Calculated properties

| compound | space group | system | observed | method | cell volume per atom [A^3/atom] |
|---|---|---|---|---|---|
| SrTi<sub>8</sub>Sn<sub>15</sub>O<sub>32</sub> | Cm | - | - | r²SCANh | 15.3 |
| BaPtIn<sub>6</sub> | P4/mmm | - | - | r²SCAN+rVV10 | 26.0 |
| Zr<sub>3</sub>SnMo<sub>8</sub>O<sub>32</sub> | C2 | - | - | r²SCANh | 12.9 |
| Hf<sub>2</sub>InN | P6<sub>3</sub>/mmc | - | - | r²SCAN | 16.7 |
| Mg4Pd5Sb4 | R3m | - | - | r²SCAN+rVV10 | 19.4 |
| NdVO4 | I41/amd | - | volume 14.39 Å³/atom (diffraction) | r²SCAN | 14.5 |
| Sn<sub>4</sub>(CO<sub>3</sub>)Cl<sub>6</sub>·H<sub>2</sub>O | P2<sub>1</sub>/m | - | - | r²SCAN+rVV10 | 19.0 |
| Sc<sub>2</sub>TiPt<sub>3</sub> | P4/mmm | - | - | PBEsol | 16.8 |
| Ti<sub>6</sub>O | P-31c | treated as non-magnetic | Ti6O (P-31c): volume 15.49 Å³/atom (diffraction) | r²SCAN | 15.2 |
| ThCr2Si2-type BaCo<sub>2</sub>As<sub>2</sub> | - | - | - | r²SCAN+rVV10 | 19.4 |
| Zr<sub>2</sub>GeTe | P6<sub>3</sub>/mmc | treated as non-magnetic | - | r²SCAN+rVV10 | 22.4 |
| ilmenite magnesium metastannate | - | - | - | r²SCANh | 11.2 |
| SmGeO | R-3m | - | - | r²SCAN | 18.7 |
| NpGa<sub>4</sub> | Imma | - | - | r²SCAN | 18.9 |
| BaCa(CO3)2 | P321 | - | volume 13.41 Å³/atom (diffraction) | HSE06 | 13.5 |
| LiTlMgSe3 | Cm | - | - | r²SCAN+rVV10 | 26.6 |